Computed values

Crystal & Space group & Case & Method & Remark & Result & measured \\
\hline
Cu2CdSiSe4 & Pmn21 & +6.75% shear strain between [100] and [001] & r2SCAN & - & lowest optical phonon at the zone centre (negative if imaginary) 40.57 cm⁻¹ & - \\
ScLiGa$_{2}$ & R$\bar{3}$m & lattice fixed to that of ScCuGa$_{2}$ & r2SCAN & - & density of states within about 0.2 eV of the Fermi level 0.347 states/eV per atom; mean Fermi velocity 5.634 10⁵ m/s; Drude plasma energy (mean over directions) 4.376 eV; Drude plasma energy (in the basal plane) 4.353 eV; Drude plasma energy (along c) 4.422 eV; resistivity times mean free path, ρλ (mean over directions) 15.99 10⁻¹⁶ Ω m² & - \\
Na$_{2}$Au$_{2}$Ba$_{2}$Te$_{3}$Se & P1 & - & r2SCAN & - & highest zone-centre vibration of the computed cell 220.4 cm⁻¹; energy of mixing from NaAuBaSe2 and NaAuBaTe2 in the P2/c structure 4.136 meV/atom & - \\
ZnYScAl & F-43m & - & HSE06 & - & formation energy -0.5 eV per atom & - \\
Sc9Hf2Zr & Immm & -2.25% uniaxial strain along [010], other dimensions held & HSEsol & - & calculated band gap 0.0 eV & - \\
Ag$_{3}$PSe$_{4}$ & P$\bar{4}$3m & - & HSE06 & - & bulk modulus 45 GPa & - \\
RbNaMgO$_{2}$ & C2/c & under biaxial strain of +3% in the (001) plane & AM05 & - & calculated smallest direct gap 2.433 eV & - \\
RbCsPb$_{2}$As$_{2}$ & C2/m & - & optB88-vdW & doubtful: it includes the strain energy of another functional's geometry & formation energy -0.4 eV per atom & - \\
LaHfAs & P4/nmm & - & r2SCAN & - & formation energy -1.0 eV per atom & - \\
HfRuIr$_{6}$ & P4/mmm & - & PBEsol & - & lowest optical phonon at the zone centre (negative if imaginary) 120.9 cm⁻¹; resistivity from phonons at 300 K (in the basal plane) 15.34 μΩ cm; resistivity from phonons at 300 K (along c) 14.54 μΩ cm; electron-phonon coupling constant λ 0.388; electrons' mean free path at 300 K 5.654 nm & - \\
L12 Pt$_{3}$Pb & Pm$\bar{3}$m & - & vdW-DF2 & - & density of states within about 0.2 eV of the Fermi level 0.347 states/eV per atom; mean Fermi velocity 2.285 10⁵ m/s & - \\
germanium(IV) sulfide & P4$_{1}$2$_{1}$2 & - & PET-MAD-S 1.6 (machine-learned potential) & without LO-TO splitting & highest zone-center phonon 429 cm⁻¹ & - \\
NiCuAl2 & P-6m2 & - & MACE-MPA-0 (machine-learned potential) & - & elastic constant C44 71.92 GPa; Poisson's ratio (Hill average) 0.291; longitudinal speed of sound in a polycrystal 5.908 km/s; transverse speed of sound in a polycrystal 3.207 km/s; elastic Debye temperature 454.1 K & - \\
BaAuSn & P$\bar{6}$m2 & - & HSE06 & - & bulk modulus 41 GPa & - \\
gallium(III) nitride & - & under biaxial strain of +2% in the (10$\bar{1}$0) plane, other dimensions fixed & PET-OMat-S (machine-learned potential) & - & energy relative to the unstrained cell 11.90 meV/atom; mean in-plane stress, positive in tension 7.676 GPa & - \\
Pd4AuGaP & P4/mmm & - & PET-OMat-S (machine-learned potential) & - & bulk modulus 151 GPa & - \\
TaSi2C3 & P63mc & - & MS-PBEl & - & formation energy 0.0 eV per atom & - \\
BaSrPtBr & P2$_{1}$/m & - & HSE06 & without LO-TO splitting & highest zone-center phonon 135 cm⁻¹ & - \\
BaGa$_{2}$B$_{2}$O$_{7}$ & R32 & - & HSE06+BSE & - & binding energy of the lowest direct exciton 1.378 eV; energy of the lowest bright exciton 4.396 eV; refractive index at 589 nm with excitons 1.694 & - \\
BaAsPN$_{4}$ & Cc & - & PBEsol & - & formation energy -0.5 eV per atom & - \\
Co7In & Fm-3m & - & HSE06 & doubtful: the cell isn't fully relaxed & formation energy 0.0 eV per atom & - \\
AuSbO$_{4}$ & I$\bar{4}$ & - & r2SCAN & doubtful: two programs disagree under PBEsol & hole mass (harmonic mean over directions) 2.348 m_e & - \\
AgCd$_{2}$GaSeS$_{3}$ & Cm & - & PBEsol & - & longitudinal speed of sound in a polycrystal 4.161 km/s; transverse speed of sound in a polycrystal 1.924 km/s; elastic Debye temperature 224.9 K & - \\
Na$_{2}$TaBiO$_{6}$ & R3 & under biaxial strain of -1.6% in the (0001) plane & PBEsol & - & energy relative to the unstrained cell 4.454 meV/atom; mean in-plane stress, positive in tension -3.632 GPa & - \\
rhombohedral elemental antimony & R$\bar{3}$m & under biaxial strain of -1% in the (11$\bar{2}$0) plane & r2SCAN+D3(BJ)-ATM & - & volume 30 Å³ per atom & unstrained Sb (R-3m): volume = 30.14 Å³/atom (diffraction) \\
MgCd2Zn2O5 & Imm2 & - & PBEsol & - & transverse speed of sound in a polycrystal 2.191 km/s; elastic Debye temperature 311.0 K & - \\
WAl & Fd$\bar{3}$m & - & r2SCAN+D3(BJ)-ATM & - & volume 15 Å³ per atom & - \\
InAl3P2SbAs & Amm2 & at 3 GPa & mBJ & - & calculated band gap 0.4 eV & - \\
ScCoFeGe2 & I-4m2 & -2.25% biaxial strain in the (001) plane, other dimensions held & LDA & - & density of states within about 0.2 eV of the Fermi level 0.677 states/eV per atom; energy relative to the unstrained cell 17.66 meV/atom; mean in-plane stress, positive in tension -8.756 GPa & - \\
Cs$_{2}$TlCl$_{3}$ & Immm & under biaxial strain of +1.5% in the (001) plane & LDA & - & calculated band gap 3.6 eV & - \\
HfCuNi & I4mm & - & optPBE-vdW & - & density of states within about 0.2 eV of the Fermi level 0.403 states/eV per atom; mean Fermi velocity 4.851 10⁵ m/s & - \\
BiSb$_{3}$STe$_{5}$ & Pm & - & rev-vdW-DF2 & - & formation energy -0.2 eV per atom & - \\